Simulation summary

Al3Ga2P3As2 (R3m); PET-OMat-S (machine-learned potential); volume: 21.9 Å³ per atom
CuZn2InSe4 (I-42m), at 1 GPa; PET-MAD-S 1.6+D3(BJ) (machine-learned potential); volume: 22.9 Å³ per atom
Ga7BP8 (Pm); r2SCAN; volume: 19.0 Å³ per atom
La2Ge (P63/mmc); PBEsol; volume: 27.0 Å³ per atom
rhombohedral antimony(III) selenide; PBE+D3(BJ); volume: 26.3 Å³ per atom [measured: Sb2Se3 (Pnma): volume 27.09 Å³/atom (diffraction)]
cadmium sulphite (P21/m); PBEsol; volume: 12.5 Å³ per atom
TaWCo6 (P-6m2), +0.75% biaxial strain in the (11-20) plane; PBEsol; volume: 11.4 Å³ per atom
MgCu2 (P6/mmm); PBEsol; volume: 14.0 Å³ per atom [measured: MgCu2 (Fd-3m): volume 14.42 Å³/atom (diffraction)]
In2GaAlN4 (P3m1), +0.5% biaxial strain in the (11-20) plane; PET-OMAD-S (machine-learned potential); volume: 13.3 Å³ per atom
Co4GeSi3 (R3); PBE; volume: 11.3 Å³ per atom
Cu3S2Se (P-6m2), -2.4% uniaxial strain along [0001]; PBEsol; volume: 16.9 Å³ per atom
MgCd3Te4 (P1), Cm order with 42% unlike pairs; PET-OMat-S (machine-learned potential); volume: 35.9 Å³ per atom
BiSbTe3 (Cm); MACE-MPA-0+D3(BJ) (machine-learned potential); volume: 32.7 Å³ per atom
L10 FePt (P4/mmm), +1% biaxial strain in the (001) plane; PBE; volume: 14.2 Å³ per atom [measured: unstrained FePt (P4/mmm): volume 13.70 Å³/atom (diffraction)]
carborundum (P63mc), -0.8% biaxial strain in the (0001) plane; PET-OMAD-S (machine-learned potential); volume: 10.2 Å³ per atom [measured: unstrained SiC (R3m): volume 10.33 Å³/atom (diffraction)]
NaCl-type yttrium monoantimonide; r2SCAN; volume: 30.0 Å³ per atom [measured: volume 29.28 Å³/atom (diffraction)]